DFT results

BaBi3 (Pm-3m) by r2SCAN+rVV10 => volume 33.4 Å³ per atom
La1 O12 Y7 (No. 15) by HSE06 hybrid DFT => volume 15.2 Å³ per atom
Ca4 O19 Ru6 (No. 197) by r2SCAN meta-GGA => volume 12.7 Å³ per atom
Bi2 O2 Se1 (No. 139) by HSE06 hybrid DFT => volume 18.4 Å³ per atom; vs experiment: volume = 18.49 Å³/atom (diffraction)
Bi1 Sb1 Te3 (No. 10) by HSE06+D3 => volume 31.3 Å³ per atom
Ba2 Ni1 O6 U1 (No. 225) by r2SCAN+U => volume 14.6 Å³ per atom
BaSm2CoO5 (Imm2) by HSE06 hybrid DFT => volume 14.5 Å³ per atom; vs experiment: BaSm2CoO5 (Immm): volume = 14.54 Å³/atom (diffraction)
Co2 Fe1 Y2 (No. 71) by r2SCAN meta-GGA => volume 18.1 Å³ per atom